DFT results

At the DFT (LDA) level, BaSr₂In₃Sn₃H₃ (R3) shows an electron band mass of 0.21 mₑ.
At the DFT-r2SCAN level, NaAcPb₂SeS₃ (Immm) shows an electron band mass of 0.20 mₑ.
According to DFT-PBEsol, FrAlO2 (Fd-3m) has a calculated lowest direct band-gap energy E_dir of 3.953 eV.
According to DD-RSH-CAM, strontium zinc oxide (SrZnO₂) (R-3m) has a calculated lowest direct band-gap energy E_dir of 6.146 eV. When SrZnO2 (Pnma) is measured, the band gap is 3.95 eV (nanostructure, optical absorption edge).
According to DFT-r2SCAN, RbLiTe (P4/nmm) (remark: doubtful) has a directionally averaged hole effective mass (harmonic mean) of 0.835 mₑ.
According to vdW-DF3-opt2, TaTi₂C₂N (P3m1) has a mean atomic volume of 10.3 A^3/atom.
At the PET-OMAD-S (machine-learned potential) level, ScAgTe₂ (P-3m1) shows a formation energy of -0.78 eV/atom.
At the DFT-r2SCAN level, AgLiHgSiTe₄ (I-4) shows an electron band mass of 0.12 mₑ.
At the PBEsol+D3(BJ) level, In₂Ga₂Te₃Se₃ (Cm) (remark: doubtful: it includes the strain energy of another functional's geometry) shows a formation energy of -0.35 eV/atom.
At the DFT-HSE06 level, In₂AlAsSb₂ (P3m1) (+2% biaxial strain in the (0001) plane) shows a mean atomic volume of 31.7 A^3/atom.
According to DFT-r2SCAN, La₂Fe₂AlSiC (Cm) has a mean density of states in a window of roughly ±0.4 eV centred on E_F of 0.457 states/eV per atom, a highest Γ-point phonon frequency of the simulation cell of 827.5 1/cm and an energy relative to the composition-weighted average of La₂Fe₂Al₂C and La₂Fe₂Si₂C in their C2/m forms of -11.32 meV/atom.
At the DFT-r2SCAN level, Zr₂NbCo₆Sn₃ (Immm) shows a mean atomic volume of 15.1 A^3/atom.
At the OFR2 level, TaNb₃Ti₂C₃ (P3m1) shows a calculated VBM–CBM gap of 0.00 eV.
According to DFT-HSE06, ScRhPtPd (Pmmm) has a lowest zone-center optical phonon frequency (negative if imaginary) of 125.3 1/cm.
At the HSE06+D3(BJ) level, sulphur (S) (P4₂/mnm) shows a mean atomic volume of 21.0 A^3/atom. When S (Fddd) is measured, the volume is 25.76 Å³/atom (298 K, diffraction).
According to DFT-HSE06, ScAl₃O₆ (P-6m2) has a mean atomic volume of 10.1 A^3/atom.